DFT-PBEsol run on NiAgSe2S2 in P2/m finished: DOS within ~0.2 eV of E_F = 0.533 states/eV per atom
rev-vdW-DF2 run on ReSTe in Pm finished: mean distance between the Re site and its first-shell neighbors = 2.544 angstrom
PET-MAD-S 1.6+D3(BJ) (machine-learned potential) run on ordered HgSe0.5Te0.5 in R3m, cell parameters taken from Cd2SeTe (remark: without LO-TO splitting) finished: highest optical phonon frequency at Γ = 168 1/cm
DFT (LDA) run on A15 Nb3Si in Pm-3n (remark: doubtful) finished: density of states at the Fermi level = 1.263 states/eV per atom
DFT-r2SCAN run on Heusler LiAg2In in Fm-3m, under uniaxial strain of -1% in the [111] direction finished: volume = 17.6 Å³/atom [measured: unstrained LiAg2In (Fm-3m): volume = 17.72 Å³/atom (diffraction)]
DFT (LDA) run on TiF2Cl2 in Cmmm, under biaxial strain of -1% in the (010) plane (remark: doubtful) finished: electron band mass = 1.27 m_e
MACE-MPA-0 (machine-learned potential) run on Zn4Bi2S in P4/mmm (remark: without LO-TO splitting) finished: highest optical phonon frequency at Γ = 188 1/cm
DFT-PBE run on molybdenum chromium oxide (MoCrO4) in Cmm2, under uniaxial strain of +2% in the [100] direction finished: cell parameter a = 6.679 angstrom, length of lattice vector b = 6.754 angstrom, c-axis lattice parameter = 2.837 angstrom, crystal density = 5.500 g/cm^3, average nearest-neighbor distance = 1.957 angstrom, shortest O–neighbor distance in the first coordination shell = 1.954 angstrom
SevenNet-0 (machine-learned potential) run on Pb3GeSe4 in P4/mmm (remark: without LO-TO splitting) finished: highest optical phonon frequency at Γ = 154 1/cm
TPSS run on InVO4-III finished: theoretical electronic band gap = 3.25 eV
DFT-PBEsol run on lanthanum gallium oxide (LaGaO3) in P63/mmc finished: theoretical electronic band gap = 2.48 eV [measured: LaGaO3 (Pnma): band gap = 4.4 eV]
GFN1-xTB (tight binding) run on 3R-MoS2 in R3m, -1.5% biaxial strain in the (0001) plane (remark: doubtful: it relaxed to a cell whose proportions differ from the given one's by over 8%) finished: strain energy = 4.915 meV per atom, mean biaxial stress (tension positive) = -3.008 GPa
optB88-vdW run on lithium aluminum oxide (LiAlO2) in P41212 finished: directionally averaged hole effective mass (harmonic mean) = 2.568 m_e
DFT (LDA) run on hexagonal Fe3Sn, under biaxial strain of +1% in the (0001) plane finished: total magnetic moment per atom = 1.66 μB/atom [measured: unstrained Fe3Sn (P63/mmc): saturation moment per atom = 1.7 μB (single crystal, 2 K, SQUID magnetometry)]
HSEsol run on In2AlGaAsSb3 in Amm2, +3.6% shear strain between [001] and [010] (remark: doubtful: the step to a band edge, which was taken from another method's bands, may not hold here) finished: theoretical electronic band gap = 0.00 eV
PBE+D4 run on ordered In0.5Ga0.25Al0.25As in Pmm2, under biaxial strain of -1.6% in the (100) plane finished: volume = 24.9 Å³/atom